Computed values

At the hybrid DFT (HSE06) level, CaC₂O₂N₂ (calcium cyanate) in R32, no. 155 shows a volume of 11.3 Å³/atom.
According to DFT (r2SCAN), Nb1 O4 Tl3 in P6₃, no. 173 has a volume of 24.5 Å³/atom.
At the hybrid DFT (HSE06) level, Ag3 K1 Se2 in C2/m, no. 12 shows a net magnetization of 0.00 μ_B/atom.
At the r2SCAN+rVV10 level, Cr1 Li1 S2 in I4₁/amd, no. 141 shows a volume of 15.4 Å³/atom. Experiment gives Cr1 Li1 S2 (P-3m1) a volume of 15.57 Å³/atom (diffraction).
According to DD-r2SCANH with spin-orbit coupling, Cl3 Cs1 In1 in Fm3̄m, no. 225 has a calculated electronic band gap of 2.93 eV. Experiment gives Cl3 Cs1 In1 (charge-ordered distorted double perovskite, I4/m) an optical gap of 2.9 eV (300 K, optical absorbance in diamond anvil cell).
At the DFT (r2SCAN) level, PtAlSi in F-43m shows a lowest plasma energy ħω_p over all polarisations of 7.26 eV, a fraction of incident solar radiation absorbed by a flat surface of 31 %, a Q_LSP (−ε′/ε″) at 532 nm of 0.00, a reflectance (532 nm) of 22 %, a daylight transmittance at a film thickness of 10 nm of 75 % and a variation of reflectance R with polarisation at 532 nm of 0 points.
According to hybrid DFT (HSE06), Cd1 Cl6 Mg2 in P3̄1m, no. 162 has a calculated electronic band gap of 5.73 eV.
According to DFT (r2SCAN), Cu1 S3 Sc1 Sr1 in Cmcm, no. 63 has a volume of 20.1 Å³/atom.
At the r2SCAN+rVV10 level, anti-Ruddlesden-Popper Sr₄P₂O in I4/mmm, no. 139 shows an εs of 32.1.
At the hybrid DFT (HSE06) level, C2 In1 Na1 O6 in Pbca, no. 61 shows a calculated electronic band gap of 5.63 eV.
At the r2SCAN+rVV10 level, F6 S2 Si1 Sn3 in P31m, no. 157 shows a density ρ of 4.45 g/cm^3, an energy above the convex hull of competing phases of 99 meV/atom and a cohesive energy (E_coh) of 4.36 eV/atom.
At the hybrid DFT (HSE06) level, I4 Pb1 Sr1 in Pmc2₁, no. 26 shows a calculated direct gap Eg^dir of 3.21 eV.
According to DFT (r2SCAN), Ba1 Ru2 Sb2 in I4/mmm, no. 139 has a resistivity ρ at 300 K of 33.6 uOhm cm.
According to DFT (r2SCAN), RbNaZn2P2 in Pmma has an optical dielectric constant of 7.34, a frequency of the lowest-lying optical mode of 25 cm⁻¹, an ω_max(Γ) with LO–TO splitting of 380 cm⁻¹ and a frequency of Na vibrating in phase with its periodic images of 100 cm⁻¹.
At the r2SCAN+rVV10 level, As₂Se₃ (arsenic(III) selenide) in P3̄m1, no. 164 shows a formation energy per atom of -0.10 eV/atom. Experimentally, As2Se3 (phase not stated) has a formation enthalpy of -103 kJ/mol (single crystal, 298.15 K, uncertainty 21 kJ/mol, direct synthesis calorimetry).
At the an independent-particle absorption spectrum (r2SCAN, shifted to HSE06's gap) level, B2 Be1 O8 Sn4 in P4̄, no. 81 shows a birefringence value (Δn) at λ = 589 nm of 0.442, a n(589 nm) of 2.46 and a calculated optical absorption edge minus bandgap of 0.01 eV.
At the phonons alone in PBEsol, at 300 K level, NiGa in P6/mmm shows an electron mean free path at 300 K of 16.6 nm.
According to optB86b-vdW, Br1 Li1 Pb1 Se1 in P4/nmm, no. 129 has a net magnetization of 0.00 μ_B/atom.
According to hybrid DFT (HSE06), Ac4 O5 Te1 in P3̄m1, no. 164 has a formation energy per atom of -3.20 eV/atom.
At the r2SCAN+rVV10 level, BeP₂O₆ (beryllium polyphosphate) in P2₁/c, no. 14 shows a net magnetization of 0.00 μ_B/atom.
According to r2SCAN+rVV10, Hg1 K1 Sb1 Se3 in P2₁3, no. 198 has a formation energy per atom of -0.58 eV/atom.
At the r2SCAN+rVV10 level, As2 Sn2 Te5 in P3̄m1, no. 164 shows a formation energy per atom of -0.10 eV/atom.
At the phonons alone in PBEsol, at 300 K level, C3 N1 Ti4 in Pm3̄m, no. 221 shows an electron mean free path at 300 K of 10.4 nm.
According to DFT (r2SCAN), CoSCl6 in R-3 has a volume of 21.3 Å³/atom.
At the hybrid DFT (HSE06) level, K6 S4 Zn1 in P6₃mc, no. 186 shows a calculated direct gap Eg^dir of 3.00 eV.
At the DFT (r2SCAN) level, CaCu5-type ThFe₅ shows a volume of 15.3 Å³/atom. Measurements on ThFe5 (P6/mmm) find a volume of 15.34 Å³/atom (diffraction).
At the DFT (r2SCAN) level, Li2PtSi in P63/mmc shows a net magnetization of 0.00 μ_B/atom.
According to DFT (r2SCAN), Cd1 Sn1 Sr1 in Pnma, no. 62 has a photon-energy span of the hyperbolic band of 0.00 eV, a C*ab of 3, a CIE L* of 81, an a* of -3, a b* of 0.00 and a lowest plasma energy ħω_p over all polarisations of 1.27 eV.
At the DFT (r2SCAN) level, B1 La1 N2 in R3̄m, no. 166 (temperature: 300) shows a LTC in the direction of easiest heat flow at 300 K from the phonon Boltzmann equation at the r2SCAN level of 18.94 W m⁻¹ K⁻¹, a r2SCAN-BTE orientationally averaged lattice thermal conductivity at 300 K in the isotopically pure limit of 16.65 W m⁻¹ K⁻¹, a relative weight of four-phonon processes in the scattering of heat-conducting phonons at 300 K (r2SCAN Boltzmann transport) of 13 % and a cutoff MFP giving half of the total lattice thermal conductivity at 300 K by the BTE with the r2SCAN meta-GGA of 83.2 nm.
At the r2SCAN+rVV10 level, Br6 In2 Li1 Sc1 in Fm3̄m, no. 225 shows a net magnetization of 0.00 μ_B/atom.
At the r2SCAN+D4 level, chalcostibite-type copper antimony diselenide shows a smallest energy separation to the next band among states near the valence band maximum of 0.29 eV, an effective hole mass mh* along the direction of smallest mass of 0.24 m₀, a maximum eigenvalue of the hole effective-mass tensor of 1.04 m₀ and a vertical energy spacing from the valence band edge to the next band below of 0.43 eV.
At the r2SCAN+rVV10 level, Ac4 Br1 Sb3 in Pm3̄m, no. 221 shows a density ρ of 7.59 g/cm^3, an energy above the convex hull of competing phases of 20 meV/atom, a cohesive energy (E_coh) of 4.66 eV/atom and a Fermi-level density of states of 0.38 per eV per atom.